Calculated properties

cubic LiTa3H8 (space group Pm-3m) was studied in DFT-r2SCAN, where its magnetization M equals 0.00 μ_B/atom.

KVO3 (space group C2/c) was studied in DFT-r2SCAN, where its ΔE_f equals -2.42 eV per atom. In experiments on KVO3 (orthorhombic, Pbcm), the formation enthalpy is -1170 kJ/mol, or -2.425 eV/atom.

Within DFT-PBE, orthorhombic Ti3Zn2B5 (space group Cmcm) is found to have a cell volume per atom of 10.2 Å^3/atom.

rhombohedral CaBi2Te2Se2 (space group R-3m) was studied in rev-vdW-DF2, where its ΔE_f equals -0.78 eV per atom.

Within DFT-r2SCAN, trigonal SrSnN2 (space group P3m1) is found to have a magnetization M of 0.00 μ_B/atom.

rhombohedral PbGeF6 (space group R-3) (gap: HSE06) was studied in the Bethe-Salpeter equation (on r2SCAN's bands, from HSE06's gap), where its first bright exciton energy (based on the HSE06 gap) equals 6.25 eV.

monoclinic TlLuZr3S8 (space group Cm) was studied in r2SCAN+rVV10, where its magnetization M equals 0.00 μ_B/atom.

Within DFT-r2SCAN, Yb2Ta3Ge4 (space group P21/c) is found to have a computed band gap E_g of 0.00 eV.

Within r2SCAN+rVV10, tetragonal TlInTe2 is found to have a ρ_calc of 7.27 g/cm³, an energy above the convex hull of competing phases of -86 meV per atom and a cohesive energy (E_coh) of 2.98 eV per atom.

triclinic FeAu(CN)3 (space group P-1) was studied in DFT-r2SCAN, where its cell volume per atom equals 17.4 Å^3/atom.

Within DFT-r2SCAN, MoP (space group I41md) is found to have a ρ_calc of 7.29 g/cm³, an energy above the convex hull of competing phases of 46 meV per atom, a cohesive energy (E_coh) of 5.17 eV per atom and a total density of states (TDOS) at E_F of 0.59 per eV per atom. In experiments on MoP (P-6m2), the density is 7.34 g/cm³.

monoclinic MnV2O6 (space group C2/m) was studied in DFT-PBE, where its cell volume per atom equals 13.6 Å^3/atom. In the lab, it shows a volume of 11.39 Å³/atom (diffraction).

Within r2SCAN+D4, orthorhombic Y2BiS3Cl3 (space group Pmmn) is found to have a ΔE_f of -1.95 eV per atom.

Within r2SCAN+rVV10, rhombohedral LiH6AsO6 (space group R3) is found to have a ρ_calc of 3.04 g/cm³, an energy above the convex hull of competing phases of 12 meV per atom and a cohesive energy (E_coh) of 3.86 eV per atom.

orthorhombic FeTe3I2 (space group Cmcm) was studied in DFT-HSE06, where its computed minimum direct band gap equals 0.94 eV.

Within DFT-r2SCAN, trigonal V9Si7N2 (space group P312) (no spin) is found to have a ρ_calc of 5.37 g/cm³, a cohesive energy (E_coh) of 5.34 eV per atom and a total density of states (TDOS) at E_F of 0.58 per eV per atom.

Ag5Mn4O10 (space group P1) was studied in r2SCAN+U, where its computed band gap E_g equals 0.13 eV.

ilmenite-type MgMnO3 was studied in DFT-r2SCAN, where its maximum local magnetic moment equals 2.50 μB, its saturation magnetization equals 0.00 T and its energy of the lowest non-ferromagnetic order relative to the ferromagnetic state equals -2 meV per magnetic atom. When it is measured, the ordered moment is 2.527 μB (for Mn, 3 K, powder neutron diffraction).

Within DFT-PBE, hexagonal Ti2NbB6 (space group P6/mmm) is found to have a cell volume per atom of 8.8 Å^3/atom.

Within DFT-r2SCAN, hexagonal SrPd3Ga2 (space group P6/mmm) is found to have a computed band gap E_g of 0.00 eV.

Ti6Ga2Al (space group P63/mmc) was studied in DFT-r2SCAN, where its ρ_calc equals 5.15 g/cm³, its energy above the convex hull of competing phases equals 4 meV per atom, its cohesive energy (E_coh) equals 4.58 eV per atom and its total density of states (TDOS) at E_F equals 0.59 per eV per atom.

Within r2SCAN+rVV10, BaRh3O6 (space group C2/m) is found to have a ΔE_f of -1.44 eV per atom.

Within r2SCAN+rVV10, Na2AgHgCl6 (space group P21/c) is found to have a maximum local magnetic moment of 0.37 μB, a saturation magnetization of 0.00 T and an energy of the lowest non-ferromagnetic order relative to the ferromagnetic state of -6 meV per magnetic atom.

Within DFT-PBE, monoclinic CeOsZn11 (space group C2/m) is found to have a magnetization M of 0.00 μ_B/atom.